DFT results

Calculations on the (110) facet of K<sub>3</sub>GaP<sub>2</sub> (space group No. 15) (14.6 Å film) with optB88-vdW yield an ionization potential of 3.6 eV. With GGA-PBE, we obtain for ZrNbC<sub>2</sub> (space group No. 123) a lattice constant a of 3.248 Å and a lattice constant c of 4.585 Å. With HSE06@PBE, we obtain for In<sub>2</sub>AlP<sub>3</sub> (space group No. 1) a calculated band gap of 2.1 eV. With PET-OMAD-S (machine-learned potential), we obtain for the (11-20) facet of Si-XII (16.4 Å film, hydrogen-capped) a surface energy relative to the bulk and H2 molecules of 0.171 J/m². As measured, Cs2LiGaF6 (P-3m1) has a volume of 17.20 Å³/atom (diffraction). With GGA-PBE, we obtain for Cs<sub>2</sub>LiGaF<sub>6</sub> (space group No. 164) a volume of 18 Å³/atom. Calculations on InAlS<sub>3</sub> (space group No. 161) with r²SCAN yield a calculated band gap of 2.2 eV. Calculations on Heusler VFe<sub>2</sub>Al with PET-OMat-S (machine-learned potential) yield a volume of 12 Å³/atom. Calculations on TaNbC (space group No. 156) with PET-OMat-S (machine-learned potential) yield an elastic constant C44 of 77.23 GPa. With GGA-PBE, we obtain for a neutral Sc vacancy (site 1 of 3) in ordered Sc<sub>0.5</sub>In<sub>0.5</sub>N (space group No. 25) (24-atom cell) (remark: doubtful: the moment doesn't fit the electron count, so bands are partly filled on this k-mesh) a net spin moment of the cell of 2.434 μB and a largest spin moment on one atom of 0.158 μB. Calculations on the (11-20) surface of CdZnTe2 (space group R3m) (6.8 Å film) with GGA-PBE yield a surface energy of 0.2 J/m2. With GGA-PBE, we obtain for Na<sub>6</sub>MgO<sub>4</sub> (space group No. 186) a lattice constant a of 7.667 Å and a lattice constant c of 5.925 Å. With revPBE, we obtain for WAl<sub>5</sub> (space group No. 182) a density of states within about 0.4 eV of the Fermi level of 0.177 states/eV per atom.